First-principles data

Compound	Symmetry	Case	Theory	Theoretical bandgap energy [eV]	experiment
MoSeTe	-	two-dimensional crystal	PBE0@PBE	2.51	-
Nb2S3Te	Pmn21	sheet, 3 layers	PBEsol	0.00	-
NaHg2	-	film, in (10-10) orientation,, thickness of about 14 Å, with substitution of the outermost Hg by Ag	BLYP	0.00	-
BiSbSeTe2	R3m	two-dimensional crystal, thickness of 2 layers	PBE+D3	0.47	-
ordered Sn0.75Si0.25C	P-43m	-	PBE	1.60	-
(10-10)-oriented 6H-ZnS surface	-	t_film = 11.1 Å	HSE06@PBE	2.00	bulk ZnS (6H, P63mc): band gap = 3.84 eV
ordered Al2Zr0.5Ti0.5O5	Amm2	-	r2SCAN	3.63	-
PbO	Pmn21	two-dimensional crystal, 1 ML	rev-vdW-DF2	2.35	bulk PbO (tetragonal alpha-PbO, P4/nmm): band gap = 1.9 eV (optical measurement)
(10-10)-oriented wurtzite ZnSe surface	-	t_film = 3.5 Å	HSE06+D3(BJ)	3.28	bulk ZnSe (wurtzite, P63mc): band gap = 2.83 eV
(11-20)-oriented FeCo2 surface	P-6m2	t_film = 7.3 Å	PBEsol	0.00	-
ordered As2Te0.5Se2.5	-	two-dimensional crystal	HSE06@PBE	1.93	-
PtPdMg2	C2/m	(010) surface, 7.5 Å film	r2SCAN	0.00	-